MgCd$_2$SnO$_4$ (space group Amm2), under uniaxial strain of -2% in the [010] direction by optB86b-vdW => computed band-gap energy 0.54 eV
WMoS$_3$Se (space group R3m), +3% isotropic strain within the (0001) plane by rev-vdW-DF2 (remark: doubtful: the gap is so narrow that the bands may be crossed or inverted) => computed band-gap energy 0.12 eV
SrGaGeH (space group P3m1) by HSE06 => computed band-gap energy 0.90 eV
defect chalcopyrite zinc indium telluride, +1.6% isotropic strain within the (001) plane by HSE06@PBE => computed band-gap energy 1.42 eV [measured: unstrained ZnIn2Te4 (I-4): band gap 1.4 eV (indirect, photoconductivity)]
MgZnW$_2$O$_8$ (space group P2) by PBEsol => computed band-gap energy 3.00 eV
Fe$_3$Co$_2$Ni$_7$ (space group P$\bar{4}$m2), -1.2% isotropic strain within the (001) plane by PW91 => computed band-gap energy 0.00 eV
GaAl$_2$As$_3$ (space group Imm2) by HSE06@PBE => computed band-gap energy 2.07 eV
HgCd4S4Se (space group I-4m2) by PBE => computed band-gap energy 0.74 eV
zirconium titanate (space group P$\bar{4}$m2), at 2 GPa by PBE => computed band-gap energy 2.38 eV [measured: ZrTiO4 (alloy, Pbcn) at ambient pressure: band gap 3.65 eV (diffuse reflectance at room temperature)]
AlB$_5$N$_6$ (space group Cm), at 16 GPa by HSE06@PBE => computed band-gap energy 6.00 eV
MgZnTe$_2$ (space group P3m1) by GW (G0W0@PBE) => computed band-gap energy 2.33 eV
Ga4P2AsSb (space group I-4), -0.8% biaxial strain in the (110) plane by HSE06@PBE => computed band-gap energy 1.44 eV
titania (space group P3$_1$21), ε$_{biax}$ = +2% in the (0001) plane, all other strains zero by GFN1-xTB (tight binding) => computed band-gap energy 3.08 eV [measured: unstrained TiO2 (anatase, I41/amd): band gap 3.2 eV (bulk)]
zirconium trisulfide (space group P2$_1$/m), -2% isotropic strain within the (001) plane by r²SCAN+rVV10 => computed band-gap energy 1.14 eV [measured: unstrained ZrS3 (ZrSe3 type, P21/m): optical gap 2.08 eV (single crystal, indirect exciton gap, E perpendicular to b, optical absorption)]
Sc$_7$InN$_8$ (space group P2/m), -1.5% isotropic strain within the (001) plane by PBE => computed band-gap energy 0.32 eV
Bi2ScAlO6 (space group P4/mmm) by r2SCAN => computed band-gap energy 1.30 eV
Ga$_5$P$_2$As$_2$Sb (space group Imm2) by HSE06 => computed band-gap energy 1.33 eV
NaSb (space group P2$_1$/c), under uniaxial strain of +3% in the [100] direction by PBE => computed band-gap energy 0.33 eV [measured: unstrained NaSb (P21/c): band gap 0.82 eV]
HfNb$_2$TiSi$_4$ (space group R3m) by LDA => computed band-gap energy 0.00 eV
Ga$_2$SeS (space group P$\bar{6}$m2) by optB88-vdW => computed band-gap energy 1.00 eV
MgCdSn$_8$Se$_{10}$ (space group P3m1), cell parameters taken from MgCdZn$_8$Se$_{10}$ by r2SCAN => computed band-gap energy 0.00 eV
yttria (space group R$\bar{3}$c), -1.5% isotropic strain within the (0001) plane by HSE06@PBE => computed band-gap energy 6.29 eV [measured: unstrained Y2O3 (Ia-3): band gap 5.6 eV (approximate)]
HfTi$_2$NbN$_4$ (space group Pmm2) by r²SCAN+rVV10 => computed band-gap energy 0.00 eV
GeSi$_3$ (space group R3m) by PBE0 => computed band-gap energy 1.75 eV
Ta$_2$MoVC$_4$ (space group R$\bar{3}$m) by r2SCAN => computed band-gap energy 0.00 eV
KSrCO$_3$F (space group P$\bar{6}$m2), uniaxial strain ∥ [0001]: +4.5%, transverse dimensions constant by PBE+D3(BJ)-ATM => computed band-gap energy 4.00 eV [measured: unstrained KSrCO3F (P-6m2): optical gap 6.36 eV (single crystal, UV transmission cut-off wavelength)]
rutile stannic oxide (space group P4$_2$/mnm), shear strain of +0.75% between the [100] and [001] directions by HSE06@PBE => computed band-gap energy 2.38 eV [measured: unstrained SnO2 (P42/mnm): band gap 3.6 eV (300 K, optical)]
Nb$_4$CN$_3$ (space group Cmmm), shear strain of +3.38% between the [001] and [010] directions by AM05 => computed band-gap energy 0.00 eV
zincblende germanium carbide, ε$_{biax}$ = +3% in the (001) plane, all other strains zero by PBE0@PBE => computed band-gap energy 2.70 eV
2H-tin(IV) sulfide (space group P$\bar{3}$m1) by HSE06 => computed band-gap energy 1.93 eV [measured: band gap 2.34 eV (indirect absorption edge at 5-300 K)]
BiSbSeTe$_2$ (space group C2/m), -0.8% isotropic strain within the (100) plane by HSE06@PBE => computed band-gap energy 0.46 eV
Zr$_3$Ti$_5$Si$_8$ (space group Pmm2), at 2 GPa by r2SCAN => computed band-gap energy 0.00 eV